Computed values

VPtSe4 (space group P2/m) by revTPSS → net magnetization 0.21 μB per atom
Mg2YNi9 (space group R-3m) by PBE → atomic volume 13.3 Å³/atom
LiCuIn2Se4 (space group I-4) by PET-OMAD-S (machine-learned potential) → ΔHf -0.62 eV atom⁻¹
magnesium metastannate (space group P4mm), lattice parameters set to MgGeO3 values by vdW-DF → calculated bandgap energy 1.19 eV; vs observed: MgSnO3 (phase not stated): optical gap 3.38 eV (film, direct allowed, spray-deposited from 1:1 Mg:Sn solution, annealed at 500 C, Tauc plot)
Al3As2Sb (space group P3m1), (0001) biaxial strain, ε = -1% by r2SCAN+D3(BJ) → mh* (harmonic average over directions) 0.300 m0, ΔE vs. the undeformed cell 2.521 meV atom⁻¹, average in-plane stress (σxx + σyy)/2 (tensile > 0) -1.627 GPa
Sr2HfTiO6 (space group Amm2), (001) biaxial strain, ε = -1% by LDA (remark: doubtful) → me* 2.15 m0
silicon dioxide (space group Ima2), +1.5% biaxial strain parallel to (001), zero out-of-plane strain by r²SCAN (remark: doubtful) → mh* (harmonic average over directions) 4.445 m0
NaLaZr2O6 (space group P4/mmm), P = 12 GPa by revPBE+U → calculated minimum direct band gap 3.447 eV
SiGe (space group R-3m), ε_[11-20] = +2%, uniaxial by PBE → wavenumber of the lowest-lying optical phonon at the Brillouin zone centre (negative if imaginary) 75.62 1/cm
Cu2SnGeO6 (space group R3) by SevenNet-l3i5+D3(BJ) (machine-learned potential) → c44 34.67 GPa
HfW3Si4 (space group Pmm2) by PBEsol → N(E) within ~0.2 eV of EF 0.413 states/eV per atom
marcasite-type FeSe2 (space group Pnnm), +2% biaxial strain in the (010) plane, other dimensions held by SevenNet-l3i5 (machine-learned potential) (remark: without LO-TO splitting) → top zone-centre optical mode 293 1/cm
Ni3Fe (space group C2/m), (001) biaxial strain, ε = -0.5% by PBE → atomic volume 11.1 Å³/atom; vs observed: unstrained Ni3Fe (Pm-3m): volume 11.14 Å³/atom (diffraction)
BaSc4Si3 (space group P4/mmm) by PBE (remark: without LO-TO splitting) → top zone-centre optical mode 331 1/cm
RbBiSe2 (space group R-3m) by MACE-MPA-0 (machine-learned potential) (remark: without LO-TO splitting) → top zone-centre optical mode 170 1/cm
violarite (FeNi2S4) by PBEsol → ΔHf -0.49 eV atom⁻¹
MnPd3Ge2 (space group Pnma) by PBE → ΔHf -0.41 eV atom⁻¹
PbSi5N8 (space group Pm), on the lattice of GeSi5N8 by HSE06@PBE → calculated bandgap energy 2.92 eV
CsCl-type MnHg, (111) biaxial strain, ε = +3% by PBE → cell parameter a 3.361 Å, D_calc 11.19 g/cm^3, mean distance to the closest neighbouring atom 2.827 Å, shortest Mn–neighbor distance in the first coordination shell 2.827 Å, d_max from Mn to its first coordination shell 2.938 Å, strain perpendicular to the (111) plane -1.341 %; vs observed: unstrained MnHg (Pm-3m): a = 3.315 Å (diffraction)
WMo3Se2Te6 (space group P3m1) by optB88-vdW → calculated bandgap energy 0.25 eV
bismuth fluoride (space group Pm-3m) by r²SCAN → bulk modulus 76 GPa
211 MAX phase chromium aluminum carbide by PBEsol → ΔHf -0.23 eV atom⁻¹
La2Si2O7 (space group P21/m), +1% biaxial strain in the (001) plane by r²SCAN → atomic volume 15.0 Å³/atom; vs observed: unstrained La2Si2O7 (P-1): volume 13.17 Å³/atom (diffraction)
ZrNbGe2Si2 (space group C2) by PBE → ΔHf -0.47 eV atom⁻¹